formula; space group; system; method; result; expt.
hexagonal NaCaY2F9; P6_3; -; r2SCAN0; magnetic moment 0.0 μB per atom; -
o-hafnium oxide; Pca2_1; -; hybrid DFT (HSE06); calculated minimum vertical gap between the valence and conduction bands 6.34 eV; HfO2 (monoclinic, P21/c): smallest direct gap = 5.61 eV (powder, 300 K, diffuse reflectance)
orthorhombic TmPdGe; Pnma; -; DFT (PBE); enthalpy of formation -1.0 eV/atom; -
Li2AgF6; P42/mnm; compare: mixture; RPBE against the same mixture; RPBE formation energy with respect to the mixture of competing phases 1 meV per atom; -
ZnCo2F6; P42/mnm; -; r2SCAN+U; enthalpy of formation -2.4 eV/atom; -
Rb2AuSb; Cmcm; -; DFT (PBE); enthalpy of formation -0.5 eV/atom; -
rhombohedral lanthanum bromide (LaBr3); R-3; -; r2SCAN+D4; volume per atom 41 Å^3/atom; LaBr3 (P63/m): volume = 30.98 Å³/atom (diffraction)
LuTaTc2; Fm-3m; -; DFT (r2SCAN); calculated Eg 0.0 eV; -